ThVO3N (C2/m) by HSE06 => atomic volume 14 A^3/atom
HfTiSe3 (P3m1) by r²SCAN+rVV10 => atomic volume 22 A^3/atom
Y4MnN5 (C2/m) by r2SCAN => atomic volume 13 A^3/atom
Ti4SiAs3 (P-6m2) by r2SCAN => atomic volume 17 A^3/atom
Ni4Pd5Cu (P4/m) by r2SCAN => atomic volume 13 A^3/atom
TiV2S7 (P-1) by HSE06+D3 => atomic volume 17 A^3/atom
Al3C2N (P6_3mc) by r2SCAN => atomic volume 11 A^3/atom
ordered BaZr0.5Ti0.5O3 (Fm-3m) by r2SCAN => atomic volume 14 A^3/atom
Ca5GeP2 (P2_12_12_1) by r2SCAN => atomic volume 26 A^3/atom
InAl3O6 (P-1) by r2SCAN => atomic volume 11 A^3/atom
W2O5 (C2/c) by r²SCAN+U => atomic volume 12 A^3/atom
MgCo3Zn2 (R3m) by r2SCAN => atomic volume 13 A^3/atom
Ga3ZrO6 (P21/c) by r2SCAN => atomic volume 11 A^3/atom
BaPt3Zn2P2 (P-3m1) by r2SCAN => atomic volume 21 A^3/atom
Bi3GaSe6 (Pnma) by r²SCAN+rVV10 => atomic volume 29 A^3/atom
Mg8Fe2O11 (P-1) by r2SCAN => atomic volume 10 A^3/atom
ZrNbWN5 (Cmc2_1) by r2SCAN => atomic volume 13 A^3/atom
KCN (Cc) by r2SCAN => atomic volume 23 A^3/atom
FeNbTe2 (Pmna) by r2SCAN => atomic volume 25 A^3/atom; vs experiment: volume = 22.38 Å³/atom (diffraction)
YCoTiI7 (C2/m) by r²SCAN+U+rVV10 => atomic volume 36 A^3/atom
NbGa3C6 (Pm-3m) by r2SCAN => atomic volume 18 A^3/atom
ZrAg3Si (C2/m) by r2SCAN => atomic volume 18 A^3/atom
Ca2Ga(CN2)2N (P2_1/m) by r2SCAN => atomic volume 14 A^3/atom
MoPt2-type CrNi2 by PBEsol => atomic volume 11 A^3/atom